Computed values

## Hf6Zr2CN7 in Pmmm, P at the N position (site 5 of 5), 1 out of 14
optB88-vdW results
D(E) averaged from about 0.4 eV below to about 0.4 eV above EF: 0.293 states/eV per atom

## In2PbMnCl6 in R-3
r2SCAN meta-GGA results
calculated width of the largest electronic gap close to EF: 2.507 eV
calculated energy separation between the highest filled and lowest empty states: 2.507 eV

## RbK4CuSb2 in R-3m
r2SCAN meta-GGA results
average electron effective mass: 0.22 m0

## (100) Ba4Ag2O surface in P21/m, 14.6 Å slab
r2SCAN meta-GGA results
D(E) averaged from about 0.2 eV below to about 0.2 eV above EF: 0.701 states/eV per atom

## (010) Mg4La2PtPd surface in Amm2, 6.4 Å slab
r2SCAN+D3(BJ)+SOC results
work function φ: 3.19 eV

## NiAl2O4 in Fd-3m, Sn substituting for Al, 1 in 16
DFT-LDA results
remark: doubtful: it includes the strain energy of another functional's geometry
substitutional energy: 5.20 eV

## MgPbS2 in R-3m
DFT (PBEsol) results
Debye temperature derived from elastic moduli: 298.2 K

## (110) L10 NiFe surface in P4/mmm, 8.7 Å slab
DFT (PBEsol) results
work function φ: 4.73 eV

## TaAl6, (101) film, about 8 Å thick ({771} on the underlying cubic axes)
DFT (PBEsol) results
D(E) averaged from about 0.2 eV below to about 0.2 eV above EF: 0.586 states/eV per atom

## Rb2CdSbH in P21/m
HSE06 hybrid DFT results
lattice parameter along the a axis: 7.599 Å
lattice constant b: 4.770 Å
lattice parameter c: 10.32 Å

## VPd6In in P4/mmm, Mo substituting for V, 1 in 4
TM results
D(E) averaged from about 0.4 eV below to about 0.4 eV above EF: 0.618 states/eV per atom
near-EF spin polarization: 31.03 %
total magnetization of the cell: 3.62 μB
maximum local spin moment: 1.293 μB

## Zr2MoFe3 in R-3m
r2SCAN+rVV10 results
D(E) averaged from about 0.4 eV below to about 0.4 eV above EF: 0.709 states/eV per atom
maximum local spin moment: 2.517 μB

## SnTeS4, neutral Sn vacancy in a sheet, 36-atom supercell
HLE16 results
electron affinity χ: 7.57 eV

## γ-GaSe, Hf at the Ga position (site 2 of 2), 1 out of 14
vdW-DF-C09 results
calculated width of the largest electronic gap close to EF: 0.828 eV
calculated energy separation between the highest filled and lowest empty states: 0.000 eV
experiment: undoped GaSe (R3m): band gap = 2.0 eV

## Mn2FeAl3 in P4/mmm, Tl at the Al position (13-fold site), 1 out of 12
DFT (PBEsol) results
D(E) averaged from about 0.4 eV below to about 0.4 eV above EF: 0.868 states/eV per atom
near-EF spin polarization: -42.60 %
total magnetization of the cell: 17.2 μB
maximum local spin moment: 2.068 μB

## cadmoselite (CdSe), Be at the Cd position, Be doping level: 5.56%
DFT (PBEsol) results
calculated width of the largest electronic gap close to EF: 0.633 eV
calculated energy separation between the highest filled and lowest empty states: 0.633 eV
experiment: undoped CdSe (hexagonal, P63mc): band gap = 1.74 eV

## SnSi7C2 in Cm, neutral Si vacancy (site 7 of 7), 30-site supercell, all Δμ = 0 relative to the elemental phases
r2SCAN meta-GGA results
defect formation enthalpy ΔHf: 2.46 eV

## VRuIrGa in F-43m
DFT (PBEsol) results
elastic stiffness c12: 232.7 GPa
elastic stiffness c44: 111.5 GPa
maximum local spin moment: 0.916 μB
νH: 0.365
longitudinal sound velocity vl (polycrystalline): 5.353 km s⁻¹
polycrystalline shear wave velocity: 2.465 km s⁻¹

## Zr2TiNb2N5 in I4mm, O at the N position (next to 2 Nb and 4 Zr), 1 out of 25
MACE-MPA-0 (machine-learned potential) results
substitutional energy: -1.45 eV

## (10-10) Mg2MnPd3 surface in P-3m1, 7.6 Å slab
HSE06 hybrid DFT results
remark: not the ground state; doubtful: the result may have an error that comes from the set-up or the analysis
maximum local spin moment: 4.526 μB

## BaPb2S3 in P-3m1
MACE-MPA-0 (machine-learned potential) results
Voigt–Reuss–Hill shear modulus: 23.84 GPa
aggregate Young's modulus Y (VRH): 60.56 GPa
elastic stiffness c11: 77.35 GPa
elastic stiffness c12: 26.97 GPa
elastic stiffness c13: 32.63 GPa
elastic stiffness c33: 58.21 GPa

## FeNiGe in P-62m
PBEsol+DMFT results
largest screened d-shell local moment in the paramagnetic phase: 1.806 μB
instantaneous d-shell moment (maximum over sites): 2.309 μB
m*/m_band: 4.311

## Zn8Se3Te5 in Cm, Bi at the Te position (site 5 of 5), Bi doping level: 20%
HSE06 hybrid DFT results
calculated energy separation between the highest filled and lowest empty states: 0.000 eV

## SrCO3 in R32
HSE06 hybrid DFT results
volume per atom: 14.6 A^3/atom
experiment: SrCO3 (Pnma): volume = 12.76 Å³/atom (diffraction)